DFT results

Al4NPAs2 (R3m) | GGA-PBEsol | mean atomic volume: 19 Å3/atom
LiTiZr2 (Pmm2), at 6 GPa | PET-OMat-S (machine-learned potential) | mean atomic volume: 19 Å3/atom
K2NiF4-type Ba2SnO4, -1.5% biaxial strain in the (110) plane | MACE-MPA-0 (machine-learned potential) | mean atomic volume: 17 Å3/atom; vs experimental value: unstrained Ba2SnO4 (I4/mmm): volume = 16.17 Å³/atom (diffraction)
In3Ga3N4As2 (P3m1), -0.5% biaxial strain in the (10-10) plane | PET-OMAD-S (machine-learned potential) | mean atomic volume: 17 Å3/atom
CaVMn2O7 (Pmmn) | PBE+U | mean atomic volume: 13 Å3/atom
rock-salt RbCl (Fm-3m) | GGA-PBEsol | mean atomic volume: 35 Å3/atom; vs experimental value: volume = 35.63 Å³/atom (diffraction)
α-CuInSe2, +2.25% uniaxial strain along [110] | MACE-MPA-0 (machine-learned potential) | mean atomic volume: 26 Å3/atom; vs experimental value: unstrained CuInSe2 (I-42d): volume = 24.26 Å³/atom (diffraction)
Zr2NiAuIn (Cmmm) | AM05 | mean atomic volume: 18 Å3/atom
rock-salt MgSe, -0.75% uniaxial strain along [110] | GGA-PBE | mean atomic volume: 21 Å3/atom
orthorhombic PtSi (Pnma) | GGA-PBEsol | mean atomic volume: 15 Å3/atom; vs experimental value: volume = 14.95 Å³/atom (diffraction)
Au2AsCl (R3m) | GGA-PBE | mean atomic volume: 25 Å3/atom
KRbMn2O3 (R-3m), at 3 GPa | r²SCAN | mean atomic volume: 21 Å3/atom
KCu4S3 (P4/mmm) | GGA-PBE | mean atomic volume: 18 Å3/atom
Pb2SnTiO6 (P4mm), +1% biaxial strain in the (001) plane | r²SCAN | mean atomic volume: 13 Å3/atom
Pb3MgSnS5 (I4mm), +2% biaxial strain in the (100) plane | GGA-PBEsol | mean atomic volume: 25 Å3/atom
Zr2CN (P-1) | GGA-PBEsol | mean atomic volume: 12 Å3/atom
WO3 (Pm-3m), +1.6% biaxial strain in the (110) plane | PET-OMat-S (machine-learned potential) | mean atomic volume: 15 Å3/atom; vs experimental value: unstrained WO3 (P21/c): volume = 13.24 Å³/atom (diffraction)
zinc-blende AlAs (F-43m) | DFT-LDA | mean atomic volume: 22 Å3/atom; vs experimental value: volume = 22.67 Å³/atom (diffraction)
SnGe (P63/mmc) | GFN1-xTB (tight binding) (remark: doubtful: it relaxed to a cell whose proportions differ from the given one's by over 8%) | mean atomic volume: 21 Å3/atom
Ti4C3N (R-3m), -1.5% biaxial strain in the (0001) plane | GGA-PBE | mean atomic volume: 10 Å3/atom
S (P3_221), at 4.5 GPa | PBE+D3(BJ) | mean atomic volume: 19 Å3/atom; vs experimental value: S (Fddd) at ambient pressure: volume = 25.78 Å³/atom (diffraction)
ordered Sn0.5Ge0.5O2 (Cmmm) | r²SCAN | mean atomic volume: 11 Å3/atom
GaInO3 (R3c) | SevenNet-0 (machine-learned potential) | mean atomic volume: 12 Å3/atom; vs experimental value: GaInO3 (P63/mmc): volume = 11.42 Å³/atom (diffraction)
ordered Nb0.5Ta0.5Al3 (C2/m) | PET-OMAD-S (machine-learned potential) | mean atomic volume: 16 Å3/atom